Simulation summary

DFT (PBEsol) predicts that ordered Cd0.5Zn0.5Mn2O4 (F222) has a largest O–ligand distance in the first coordination shell of 2.203 angstrom.

DFT (PBEsol) predicts that YGaO3 (R-3) (R-3 order with 71% unlike pairs) has an E − E(R32 order, 71% unlike pairs) of -47.66 meV/atom.

DFT (PBE) gives ZnSiSb2 (P3m1) (+1.2% uniaxial strain along [0001]) a density of states N(E) averaged over approximately EF ± 0.2 eV of 0.312 states/eV per atom, a total energy per atom referenced to zero strain of 1.056 meV/atom and a σ_uniaxial (tensile > 0) of 1.002 GPa.

DFT (PBE) predicts that CoAg3Cu2 (P4mm) (at 3 GPa) has a density of states N(E) averaged over approximately EF ± 0.2 eV of 0.723 states/eV per atom, a spin polarization ratio near the Fermi energy of -58.12 % and a largest atomic spin magnetic moment of 1.626 Bohr magnetons.

DFT (PBEsol) predicts that anti-CdI2-type Ti2O (P-3m1) has a ρ0λ within the basal plane of 22.40 10⁻¹⁶ Ω m² and a ρ × λ parallel to the c axis of 10.65 10⁻¹⁶ Ω m².

AM05 predicts that NbN (Fm-3m) has a C44 of 78.71 GPa, an isotropic Poisson ratio (VRH) of 0.320, a longitudinal sound speed in the polycrystalline material of 7.896 km/s, an isotropic aggregate VS of 4.063 km/s and a Debye characteristic temperature from elastic data of 615.0 K. In the lab, it shows a C44 of 117 GPa (295 K, neutron scattering), a Poisson's ratio of 0.26 (sound velocity) and a Debye temperature of 363 K (calorimetric, heat capacity). In the lab, NbN (hexagonal epsilon-NbN, P63/mmc) shows a longitudinal speed of sound of 8.77 km/s (ceramic, 300 K, ultrasonic interferometry) and a transverse speed of sound of 4.91 km/s (ceramic, 300 K, ultrasonic interferometry).

PBE+D3 gives KAu3S2 (C2/m) (-0.75% biaxial strain in the (001) plane) a calculated band gap of 1.24 eV.

DFT (PBE) gives Ta3N5 (Cmcm) (+0.8% biaxial strain in the (001) plane) an a of 3.937 angstrom, a lattice constant b of 10.39 angstrom, a unit-cell parameter c of 10.28 angstrom, a crystal density of 9.671 g/cm3, a nearest-neighbor distance averaged over all atoms of 2.019 angstrom and a shortest N nearest-neighbour distance of 1.969 angstrom. As measured, Ta3N5 (Cmcm) has a = 3.886, b = 10.212, c = 10.262 Å (diffraction, on the paper's own axes). As measured, unstrained Ta3N5 (Cmcm) has a density of 9.85 g/cm³.